Calculated properties

Q: What does r²SCAN+rVV10 give for monoclinic C₃H₇N₁₁O₂ (#9)?
A: The volume is 9.1 Å³/atom.
In the lab, it shows a volume of 9.58 Å³/atom (296 K, diffraction).

Task: estimate the DFT (r2SCAN) result for cubic ScRu₂Sb (#225).
Answer: reflectance (450 nm) 44 %, reflectance (550 nm) 56 %, reflectance (633 nm) 54 % and reflectance (650 nm) 53 %

Q: What does r²SCAN+rVV10 shifted to the HSE06 gap give for monoclinic Rb₂Pb₂Te₂S (#12)?
A: The refractive index at long wavelengths is 2.68, the electronic permittivity is 7.21, the refractive index at 589 nm is 3.55, the birefringence at long wavelengths is 0.309, the birefringence at 589 nm is 1.080 and the onset of direct absorption at 1 per μm is 1.64 eV.

Q: What does DFT (r2SCAN) give for hexagonal YZnIn (#186)?
A: The mean Bader charge (Y) is 1.57 e, the mean Bader charge (Zn) is -0.66 e and the mean Bader charge (In) is -0.91 e.